DFT results

| Formula | Space group | System | lab value | Theory | Result |
|---|---|---|---|---|---|
| rock-salt CsF | Fm-3m | - | - | revTPSS | calculated smallest direct band-gap energy E_g,dir 6.04 eV |
| 2H-SnS2 | - | geometry: r2SCAN-rVV10 | smallest direct gap 2.88 eV (CdI2 type, single crystal, forbidden direct transitions, optical absorption) | G0W0@PBE | calculated smallest direct band-gap energy E_g,dir 2.78 eV |
| ZnDyCsTe3 | Cmcm, No. 63 | - | - | revPBE | enthalpy of formation -1.12 eV per atom |
| Li2SiO3 | Cmc21, No. 36 | - | a = 9.36, b = 5.395, c = 4.675 Å (diffraction, on the paper's own axes) | MS2 | lattice constant a 9.338 Å; length of lattice vector b 5.356 Å; lattice parameter c 4.660 Å |